Computed values

With LAK, we obtain for a two-dimensional crystal of MoS3 (molybdenum trisulfide) a calculated direct gap E_g,dir of 1.622 eV.
Calculations on RbSbF6 (R-3) (on the lattice of RbAsF6) with r2SCAN meta-GGA yield a calculated direct gap E_g,dir of 6.394 eV.
With PBE0, we obtain for tetragonal SnGeSeTe (P4mm, no. 99) (+3% strain along [100], no Poisson relaxation) (remark: doubtful: the step to a band edge, which was taken from another method's bands, may not hold here) a calculated direct gap E_g,dir of 0.826 eV.
With HSE06 hybrid DFT, we obtain for trigonal MgSiN2 (magnesium silicon nitride) (P3m1, no. 156) ((0001)-plane biaxial strain: +1.5%) a calculated direct gap E_g,dir of 2.556 eV. As measured, MgSiN2 (Pna21) has a smallest direct gap of 6.35 eV (film, optical transmittance).
Calculations on orthorhombic Hg2Zn2S3Se (Pmm2, no. 25) (+0.8% [100] uniaxial strain) with r2SCAN meta-GGA yield a calculated direct gap E_g,dir of 0.684 eV.
With HSE06@PBE, we obtain for trigonal GeSi5 (P3m1, no. 156) a calculated direct gap E_g,dir of 1.996 eV.
With DFT (PBE), we obtain for cubic BiCl3 (bismuth chloride) (Pm-3m, no. 221) ((001)-plane biaxial strain: -1%) a calculated direct gap E_g,dir of 1.137 eV.
Calculations on monoclinic Al3GaN4 (Cm, no. 8) (cell parameters taken from InAl3N4) with DFT-LDA yield a calculated direct gap E_g,dir of 2.799 eV. As measured, Al0.75Ga0.25N (alloy, wurtzite, P63mc) has a band gap of 5.25 eV (film, 300 K, deep-UV photoluminescence).